First-principles data

GFN1-xTB (tight binding) predicts that Ga2Al3P4As (R3m) has an elastic constant C44 of 32.10 GPa, a Poisson's ratio (Hill average) of 0.269, a Vickers hardness (empirical estimate) of 5.483 GPa, a longitudinal speed of sound in a polycrystal of 6.011 km/s, a transverse speed of sound in a polycrystal of 3.380 km/s and an elastic Debye temperature of 400.2 K.
MACE-MPA-0+D3(BJ) (machine-learned potential) predicts that In2AlP2As (P3m1, no. 156) has an elastic constant C44 of 24.99 GPa, a Poisson's ratio (Hill average) of 0.324, a Vickers hardness (empirical estimate) of 4.496 GPa, a longitudinal speed of sound in a polycrystal of 5.077 km/s, a transverse speed of sound in a polycrystal of 2.592 km/s and an elastic Debye temperature of 297.4 K.
SevenNet-l3i5 (machine-learned potential) gives BaPbF4 (R-3m) an elastic constant C44 of 25.81 GPa, a Poisson's ratio (Hill average) of 0.330, a longitudinal speed of sound in a polycrystal of 3.940 km/s, a transverse speed of sound in a polycrystal of 1.987 km/s and an elastic Debye temperature of 247.4 K.
SevenNet-0 (machine-learned potential) gives ordered Hg0.25Zn0.75O (P3m1, no. 156) an elastic constant C44 of 18.46 GPa, a Poisson's ratio (Hill average) of 0.397, a longitudinal speed of sound in a polycrystal of 4.606 km/s, a transverse speed of sound in a polycrystal of 1.906 km/s and an elastic Debye temperature of 268.4 K.
MACE-MPA-0 (machine-learned potential) predicts that Sr2TiRuS6 (I4/m, no. 87) has an elastic constant C44 of 24.64 GPa, a Poisson's ratio (Hill average) of 0.338, a longitudinal speed of sound in a polycrystal of 5.472 km/s, a transverse speed of sound in a polycrystal of 2.704 km/s and an elastic Debye temperature of 328.7 K.
DFT (PBEsol) gives Li3In (Fm-3m, no. 225) (keeping the Li3Cd lattice) an elastic constant C44 of 28.68 GPa and a Poisson's ratio (Hill average) of 0.253.
MACE-MPA-0 (machine-learned potential) predicts that NaPb (P4/mmm, no. 123) has an elastic constant C44 of 14.15 GPa, a Poisson's ratio (Hill average) of 0.290, a longitudinal speed of sound in a polycrystal of 2.475 km/s, a transverse speed of sound in a polycrystal of 1.345 km/s and an elastic Debye temperature of 145.1 K.
PBE+D4 predicts that Li2O (Fm-3m, no. 225) has an elastic constant C44 of 59.26 GPa, a Poisson's ratio (Hill average) of 0.162, a longitudinal speed of sound in a polycrystal of 9.315 km/s, a transverse speed of sound in a polycrystal of 5.915 km/s and an elastic Debye temperature of 964.8 K. When it is measured, the C44 is 59 GPa (300 K, inelastic neutron scattering).
PET-MAD-S 1.6 (machine-learned potential) predicts that Y2InN3 (P-3m1, no. 164) has an elastic constant C44 of 94.73 GPa, a Poisson's ratio (Hill average) of 0.226, a longitudinal speed of sound in a polycrystal of 6.640 km/s, a transverse speed of sound in a polycrystal of 3.950 km/s and an elastic Debye temperature of 540.8 K.
PET-MAD-S 1.6 (machine-learned potential) gives Sn2GeC (P-4m2, no. 115) an elastic constant C44 of 45.36 GPa, a Poisson's ratio (Hill average) of 0.300, a Vickers hardness (empirical estimate) of 5.560 GPa, a longitudinal speed of sound in a polycrystal of 4.580 km/s, a transverse speed of sound in a polycrystal of 2.448 km/s and an elastic Debye temperature of 291.6 K.
MACE-MPA-0 (machine-learned potential) gives Fe6PtNi (P4/mmm, no. 123) an elastic constant C44 of 122.0 GPa, a Poisson's ratio (Hill average) of 0.355, a longitudinal speed of sound in a polycrystal of 5.385 km/s, a transverse speed of sound in a polycrystal of 2.552 km/s and an elastic Debye temperature of 368.7 K.
DFT-LDA gives HgZnSeTe (R3m, no. 160) an elastic constant C44 of 17.02 GPa, a Poisson's ratio (Hill average) of 0.348, a longitudinal speed of sound in a polycrystal of 3.297 km/s, a transverse speed of sound in a polycrystal of 1.591 km/s and an elastic Debye temperature of 176.0 K.
PET-OMat-S (machine-learned potential) gives Co2RuSi6 (P-3m1, no. 164) an elastic constant C44 of 66.34 GPa.
PET-OMAD-S (machine-learned potential) gives Li3As (P6_3/mmc, no. 194) (keeping the Li3Sb lattice) an elastic constant C44 of 11.48 GPa, a Poisson's ratio (Hill average) of 0.137, a longitudinal speed of sound in a polycrystal of 4.038 km/s, a transverse speed of sound in a polycrystal of 2.619 km/s and an elastic Debye temperature of 319.2 K.
SevenNet-l3i5 (machine-learned potential) predicts that Sr2SnNbO6 (P4/mmm, no. 123) has an elastic constant C44 of 55.63 GPa, a Poisson's ratio (Hill average) of 0.289, a longitudinal speed of sound in a polycrystal of 6.516 km/s, a transverse speed of sound in a polycrystal of 3.551 km/s and an elastic Debye temperature of 490.3 K.
DFT (PBE) gives CdS (R-3m, no. 166) (keeping the MnS lattice) an elastic constant C44 of 86.93 GPa, a Poisson's ratio (Hill average) of 0.360, a longitudinal speed of sound in a polycrystal of 5.941 km/s, a transverse speed of sound in a polycrystal of 2.779 km/s and an elastic Debye temperature of 363.0 K. Measurements on unstrained CdS (P63mc) find a longitudinal speed of sound of 4.5 km/s (single crystal, 300 K, piezoelectrically active mode). Measurements on unstrained CdS (hexagonal, P63mc) find a Poisson's ratio of 0.38 (293 K, polycrystal average from single-crystal data). Measurements on unstrained CdS (hexagonal, class 6mm, P63mc) find a transverse speed of sound of 1800 m/s (piezoelectrically stiffened shear mode v4D). Measurements on unstrained CdS (wurtzite, P63mc) find a Debye temperature of 219.32 K (from elastic constants).
PET-OMAD-S (machine-learned potential) gives α-GeTe (R3m, no. 160) an elastic constant C44 of 41.10 GPa, a Poisson's ratio (Hill average) of 0.224, a longitudinal speed of sound in a polycrystal of 3.467 km/s, a transverse speed of sound in a polycrystal of 2.069 km/s and an elastic Debye temperature of 229.8 K. Measurements on it find a Poisson's ratio of 0.27 (resonant ultrasound spectroscopy at room temperature), a longitudinal speed of sound of 2.98 km/s (polycrystal, 300 K, resonant ultrasound), a transverse speed of sound of 1.8 km/s (polycrystal, resonant ultrasound spectroscopy) and a Debye temperature of 205 K (trigonal, distorted NaCl, calorimetric, 3-D Debye fit to heat capacity, 50 K to room temperature).
PET-OMat-S (machine-learned potential) gives ScZn3C2 (P6/mmm, no. 191) an elastic constant C44 of 36.09 GPa.
PET-OMat-S (machine-learned potential) predicts that Hg8SSe4Te3 (P3m1, no. 156) has an elastic constant C44 of 11.33 GPa, a Poisson's ratio (Hill average) of 0.347, a longitudinal speed of sound in a polycrystal of 2.738 km/s, a transverse speed of sound in a polycrystal of 1.326 km/s and an elastic Debye temperature of 138.9 K.
MACE-MPA-0 (machine-learned potential) gives Ni6BGa2 (P-62m) an elastic constant C44 of 105.2 GPa, a Poisson's ratio (Hill average) of 0.321, a longitudinal speed of sound in a polycrystal of 5.577 km/s, a transverse speed of sound in a polycrystal of 2.865 km/s and an elastic Debye temperature of 430.8 K.
PET-OMAD-S (machine-learned potential) gives ordered In0.5Ga0.5Sb (P3m1, no. 156) an elastic constant C44 of 18.80 GPa, a Poisson's ratio (Hill average) of 0.291, a Vickers hardness (empirical estimate) of 3.206 GPa, a longitudinal speed of sound in a polycrystal of 3.578 km/s, a transverse speed of sound in a polycrystal of 1.941 km/s and an elastic Debye temperature of 204.1 K.
PET-MAD-S 1.6 (machine-learned potential) predicts that YGaN2 (P4/mmm, no. 123) has an elastic constant C44 of 113.7 GPa, a Poisson's ratio (Hill average) of 0.227, a longitudinal speed of sound in a polycrystal of 7.397 km/s, a transverse speed of sound in a polycrystal of 4.397 km/s and an elastic Debye temperature of 623.8 K.
PET-OMat-S (machine-learned potential) predicts that ScMn2Sb2 (P-3m1, no. 164) has an elastic constant C44 of 11.46 GPa, a Poisson's ratio (Hill average) of 0.319, a longitudinal speed of sound in a polycrystal of 3.135 km/s, a transverse speed of sound in a polycrystal of 1.615 km/s and an elastic Debye temperature of 190.5 K.
DFT (PBEsol) gives delta-NbN (keeping the ZrN lattice) an elastic constant C44 of 68.40 GPa, a Poisson's ratio (Hill average) of 0.292, a longitudinal speed of sound in a polycrystal of 6.457 km/s, a transverse speed of sound in a polycrystal of 3.501 km/s and an elastic Debye temperature of 510.7 K. In the lab, unstrained NbN (Fm-3m) shows a C44 of 117 GPa (295 K, neutron scattering), a Poisson's ratio of 0.26 (sound velocity) and a Debye temperature of 363 K (calorimetric, heat capacity). In the lab, unstrained NbN (hexagonal epsilon-NbN, P63/mmc) shows a longitudinal speed of sound of 8.77 km/s (ceramic, 300 K, ultrasonic interferometry) and a transverse speed of sound of 4.91 km/s (ceramic, 300 K, ultrasonic interferometry).